| formula | symmetry | method | remark | result | experiment |
|---|---|---|---|---|---|
| Pb2RbBr5 | I4/mcm, tetragonal | r2SCAN | - | lattice constant a 8.485 Å; lattice constant c 14.864 Å | a = 8.445, c = 14.593 Å (tetragonal (NH4)Pb2Br5 type, 300 K, synchrotron X-ray powder diffraction) |
| InTlP2Se6 | P-1, triclinic | revPBE+D3 | D3 may have made this false | lattice constant a 6.486 Å; lattice constant b 7.403 Å; lattice constant c 12.589 Å; cell angle α 100.73 degrees; cell angle β 92.67 degrees; cell angle γ 114.21 degrees | - |
| Co3YB2 | P6/mmm, hexagonal | HSE06+D3 | - | lattice constant a 5.015 Å; lattice constant c 2.902 Å | a = 5.031, c = 3.036 Å (polycrystal, powder XRD) |
| cubic praseodymium dihydride | - | LAK | - | lattice constant a 5.625 Å | a = 5.515 Å (face-centred cubic) |
| MgCu2-type Al2Sc | - | rVV10 | - | lattice constant a 7.563 Å | a = 7.58 Å (powder XRD) |
| 2H-MoSe2 | P63/mmc | SCAN | - | lattice constant a 3.302 Å; lattice constant c 13.512 Å | a = 3.29 Å |
| RbCuZrSe3 | Cmcm | HSE06+D3 | - | lattice constant a 3.837 Å; lattice constant b 14.706 Å; lattice constant c 10.059 Å | a = 3.895 Å (single crystal, 293 K, single-crystal X-ray diffraction, on the paper's own axes) |
| Pt2Er Laves phase | - | r2SCANh | - | lattice constant a 7.579 Å | a = 7.575 Å (diffraction) |